DFT results

According to r²SCAN, ordered InGa0.5Al0.5O3 in R3, no. 146 (remark: doubtful) has a harmonic mean of the directional hole effective masses of 1.900 m₀.
According to LDA, the strontium iron zirconium oxide SrFe2ZrO6 in R32, no. 155 (remark: doubtful: it includes the strain energy of another functional's geometry) has a ΔEf of -2.49 eV atom⁻¹.
At the GGA-PBE level, rutile NiF2 in P42/mnm shows a density of 4.655 g/cm³, a mean nearest-neighbor separation of 2.024 Å, a lattice parameter along the a axis of 4.719 Å, a unit-cell edge length c of 3.097 Å and a mean distance between the nickel site and the 6 closest atoms of 2.028 Å. When it is measured, the density is 4.72 g/cm³ (pycnometry in benzene) and a = 4.65, c = 3.08 Å (rutile).
According to SCAN, 4H-SiC in P63mc (remark: doubtful: it includes the strain energy of another functional's geometry) has a ΔEf of -0.31 eV atom⁻¹. In experiments on it, the formation enthalpy is -66.6 kJ/mol, or -0.345 eV/atom (4H).
According to PET-OMAD-S+D3(BJ) (machine-learned potential), BiSb5Te6 in P3m1, no. 156 has a min. optical phonon freq. at Γ (imag. as negative) of 27.43 cm-1.
According to PBE+D3(BJ), ordered W0.5Mo0.5S1.5Se0.5 in P3m1, no. 156 (biaxially strained by -0.5% in the (0001) plane) has a lattice parameter along the a axis of 3.165 Å, a unit-cell edge length c of 12.29 Å, a density of 7.083 g/cm³, a mean nearest-neighbor separation of 2.422 Å, a shortest S–neighbor distance in the first coordination shell of 2.393 Å and a d_max from S to its first coordination shell of 2.410 Å.
According to GGA-PBEsol, ordered Ge0.5Si0.5O2 in P21, no. 4 (under 2 GPa pressure) has a volume per atom of 14.3 Å³/atom.
According to LDA, ordered Sn0.5Ge0.1Si0.4 in Imm2, no. 44 (biaxially strained by -3% in the (001) plane) has a lattice parameter along the a axis of 4.103 Å, a length of lattice vector b of 20.39 Å, a unit-cell edge length c of 6.128 Å, a density of 5.043 g/cm³, a mean nearest-neighbor separation of 2.496 Å and a shortest Sn–neighbor distance in the first coordination shell of 2.545 Å.
At the GGA-PBE level, intermetallic MoFeIn in I4mm, no. 107 (keeping the MoFeAl lattice) shows a mean density of states in a window of roughly ±0.2 eV centred on EF of 0.788 states/eV per atom, an avg. Fermi velocity vF of 3.116 10⁵ m/s, a degree of spin polarisation around EF of 19.54 % and a largest local spin magnetic moment μ_spin of 1.133 μB.
According to GGA-PBEsol, Fe2CoPt in Pmmm has a total magnetic moment per atom of 1.82 μ_B/atom.
According to LDA, CoAgGe2 in Pmn21 (at 4.5 GPa) has a mean density of states in a window of roughly ±0.2 eV centred on EF of 0.377 states/eV per atom.
According to TPSS, NaBaTiBiO6 in F-43m (remark: doubtful) has a harmonic mean of the directional hole effective masses of 1.289 m₀.
According to r²SCAN, the titanium iridium silicide Ti3IrSi4 in Pm, no. 6 ((001) biaxial strain, ε∥ = +1%, ε⊥ = 0) has a mean nearest-neighbor separation of 2.498 Å, a shortest Ir–neighbor distance in the first coordination shell of 2.498 Å and a d_max from Ir to its first coordination shell of 2.684 Å.
According to GGA-PBEsol, W2MoGe2Si4 in C2/m, no. 12 has a ΔEf of -0.35 eV atom⁻¹.
At the r2SCAN+rVV10 level, ordered Ca0.5Sr0.5TiO3 in Pmm2, no. 25 shows a volume per atom of 11.7 Å³/atom.
At the WC level, cubic LaCoO3 (under 3 GPa pressure) shows a volume per atom of 10.7 Å³/atom. Experiment gives LaCoO3 (Pm-3m) at ambient pressure a volume of 11.15 Å³/atom (diffraction).
At the RPBE level, BaPbOS in R3m, no. 160 (under uniaxial strain of +2% in the [0001] direction, other dimensions fixed) (remark: doubtful) shows a harmonic mean of the directional hole effective masses of 0.795 m₀.
At the Stillinger-Weber (force field) level, ordered ZnS0.25Se0.5Te0.25 in Aem2, no. 39 shows a volume per atom of 23.5 Å³/atom.
According to GGA-PBE, SnTiO2Se in Pmm2, no. 25 has a harmonic mean of the directional hole effective masses of 0.349 m₀.
At the MACE-MPA-0 (machine-learned potential) level, ZnHgSTe in P4/mmm (remark: without LO-TO splitting) shows a highest optical phonon frequency at Γ of 203 cm-1.
According to optB88-vdW, intermetallic MnFe2Pd3Ni6 in Pmm2, no. 25 ((001) biaxial strain, ε∥ = +2.4%, ε⊥ = 0) has a mean density of states in a window of roughly ±0.4 eV centred on EF of 0.880 states/eV per atom, a degree of spin polarisation around EF of -48.28 % and a largest local spin magnetic moment μ_spin of 3.555 μB.
At the optB86b-vdW level, the tantalum tungsten molybdenum sulfide TaW2MoS8 in Pmm2, no. 25 (+2.4% strain applied along the [100] axis) shows a volume per atom of 18.5 Å³/atom.
According to GGA-PBE, Ti3C2 in R3m has a volume per atom of 12.2 Å³/atom.
According to GGA-PBEsol, a 2D slab of ordered GaSe0.75S0.25 (remark: doubtful) has an EA of 3.96 eV.
According to LAK, CdFeO2 in P4/mmm (at 4.5 GPa) has a total magnetic moment per atom of 0.94 μ_B/atom.
According to HSE06@PBE, the magnesium zinc oxide MgZn5O6 in P31m, no. 157 (biaxially strained by -2.25% in the (0001) plane) has a theoretical electronic band gap of 2.85 eV.
At the LDA level, B3P2As in Cm, no. 8 shows a theoretical minimum direct energy gap of 1.368 eV.
At the GGA-PBEsol level, In5P4As in R3m (remark: doubtful: it includes the strain energy of another functional's geometry) shows a ΔEf of -0.19 eV atom⁻¹.
At the r²SCAN level, Hg4SSe3 in P3m1 (on the lattice of Cd4SSe3) (remark: without LO-TO splitting) shows a highest optical phonon frequency at Γ of 253 cm-1.
At the LDA level, M'-type YTaO4 (remark: doubtful: it includes the strain energy of another functional's geometry) shows a ΔEf of -3.65 eV atom⁻¹. In experiments on it, the formation enthalpy is -2067 kJ/mol (M' monoclinic, powder, 298 K, oxide melt solution calorimetry with literature oxide enthalpies).
At the GGA-PBE level, the gold bismuth sulfide AuBiS2 in P3m1, no. 156 shows a min. optical phonon freq. at Γ (imag. as negative) of -32.47 cm-1.
According to GGA-PBE, Ru8Fe4B in Fd-3m has a largest local spin magnetic moment μ_spin of 0.080 μB.